Simulation summary

- LuPb [Cmcm]: PET-MAD-S 1.6 (machine-learned potential) (remark: without LO-TO splitting) highest zone-center phonon frequency 125 cm-1
- Al2GaIn2As5 [No. 160]: r2SCAN (remark: without LO-TO splitting) highest zone-center phonon frequency 373 cm-1
- dolomite (MgCaC2O6), uniaxially strained by +1.5% along [0001]: r2SCAN (remark: without LO-TO splitting) highest zone-center phonon frequency 1452 cm-1; vs experimental value: unstrained MgCaC2O6 (R-3): highest zone-centre phonon 1441 cm⁻¹ (295 K, Raman)
- Al3In3Sb2As4 [No. 156]: MACE-MPA-0 (machine-learned potential) (remark: without LO-TO splitting) highest zone-center phonon frequency 337 cm-1
- Zr2Ta4C3 [No. 157]: PBEsol (remark: without LO-TO splitting) highest zone-center phonon frequency 649 cm-1
- Sn2STe3 [No. 8]: rVV10 (remark: without LO-TO splitting) highest zone-center phonon frequency 293 cm-1
- ZrW2Si6 [C222]: PBEsol (remark: without LO-TO splitting) highest zone-center phonon frequency 421 cm-1
- CaSiO2S [No. 99]: SevenNet-l3i5 (machine-learned potential) (remark: without LO-TO splitting) highest zone-center phonon frequency 617 cm-1
- CuMo3 [No. 71]: PBEsol (remark: without LO-TO splitting) highest zone-center phonon frequency 255 cm-1
- Zn4KSb3 [No. 123]: PBEsol (remark: without LO-TO splitting) highest zone-center phonon frequency 187 cm-1
- Zn2Mg2S3Te [No. 38], under 4 GPa pressure: PBEsol (remark: without LO-TO splitting) highest zone-center phonon frequency 420 cm-1
- SnCu4Mg [No. 216], +1% isotropic strain within the (001) plane: PBEsol (remark: without LO-TO splitting) highest zone-center phonon frequency 309 cm-1